DFT results

SrCa₂Cu₉ in #12 by PET-MAD-S 1.6 (machine-learned potential) → energy of formation -0.1 eV per atom
Ag₃Hg₂In₃Te₆Se₂ in #1 by PET-MAD-S 1.6 (machine-learned potential) → highest zone-centre vibration of the computed cell 188.9 cm⁻¹, energy of mixing from Ag3Hg2In3Te8 and Ag3Hg2In3Se8 in the P-4 structure 6.973 meV/atom
Y₅RuIn₄ in #123, neutral Ru monovacancy (VRu), 40-atom supercell by r2SCAN → mean outward shift of the defect site's first shell of neighbours 0.009 Å, largest shift of a host atom 0.035 Å
(101) Nb₅VW₄ surface in #123, 9.4 Å thick film by r²SCAN+SOC → density of states within about 0.2 eV of the Fermi level 0.902 states/eV per atom
YPtP in #187, Hf dopant on an Y site (HfY), substitution level 1/12 by HSE06 → density of states within about 0.4 eV of the Fermi level 0.278 states/eV per atom
(11-20) Hf₃N₄ surface in #166, 8.5 Å thick film by r2SCAN → electron affinity 2.3 eV
(001) YAl surface in #63, 4.4 Å thick film by HSE12+SOC → work function 3.4 eV
Sc₃CoIn₂ in #123, neutral In antisite on the Co site (InCo), 24-atom supercell by PBEsol → density of states within about 0.4 eV of the Fermi level 0.729 states/eV per atom, spin polarisation near the Fermi level -5.40 %, net spin moment of the cell 0.194 μB, largest spin moment on one atom 0.765 μB
Sc2Te3 in C2/c by HSE06 → volume 30 Å³ per atom [experiment: Sc2Te3 (Fddd): volume = 29.41 Å³/atom (298 K, diffraction)]
(101) Sc₄Zn surface in #139, 6.4 Å thick film by GAM → density of states within about 0.2 eV of the Fermi level 1.947 states/eV per atom
K₂CoF₂Br₂ in #12, Cl dopant on a Br site (ClBr), 12.5% Cl substitution by LDA+U → net spin moment of the cell 12 μB, largest spin moment on one atom 2.667 μB
MgHgSi₂P₄ in #82, Cd dopant on a Hg site (CdHg), substitution level 1/5 by PBEsol → substitution energy -0.4 eV
Ba₂CrNbO₆ in #225, neutral O monovacancy (VO), 40-atom supercell, elemental reference states by TM (remark: not the ground state; doubtful: it includes the strain energy of another functional's geometry) → defect formation energy 5.7 eV
SrLa2 in P-3m1, (10-10) surface, 13.1 Å film by r2SCAN → density of states within about 0.2 eV of the Fermi level 1.623 states/eV per atom
Ni₃Pb₂S₂ in #166, Zn dopant on a Ni site (ZnNi), substitution level 1/12 by PBEsol (remark: doubtful) → substitution energy 0.6 eV
(101) V₅Cr₄Zn surface in #123, 5.7 Å thick film by HSE06 (remark: doubtful: it includes the strain energy of another functional's geometry) → surface energy 3.1 J/m²
Ga₄Si₂SeS in #82 by r2SCAN → volume 22 Å³ per atom
(100) SrMg₂PtGa surface in #107, 8.7 Å thick film by HISS+SOC → calculated band gap 0.0 eV
BaPbZr₂O₆ in #8, S dopant on an O site (SO) (site 4 of 4), substitution level 1/18 by MACE-MPA-0+D3(BJ) (machine-learned potential) (remark: doubtful) → substitution energy 3.3 eV
(001) Au₃In surface in #59, 20.5 Å thick film by optB88-vdW (remark: doubtful: it includes the strain energy of another functional's geometry) → surface energy 0.7 J/m²
Hf₃ZrPt₄Pd₈ in #139 by PBEsol → energy of formation -1.0 eV per atom
In₂CdGa₅Se₆S₂ in #160, close dopant pair by vdW-DF-cx (remark: doubtful: it includes the strain energy of another functional's geometry) → interaction energy of the pair (negative for attraction) -0.253 eV
orthorhombic PtSi by LAK → density of states within about 0.4 eV of the Fermi level 0.248 states/eV per atom
TaTe₂ in #160 by HSE06+D3(BJ) → calculated band gap 0.0 eV [experiment: TaTe2 (C2/m): band gap = 0 eV (metallic, no gap)]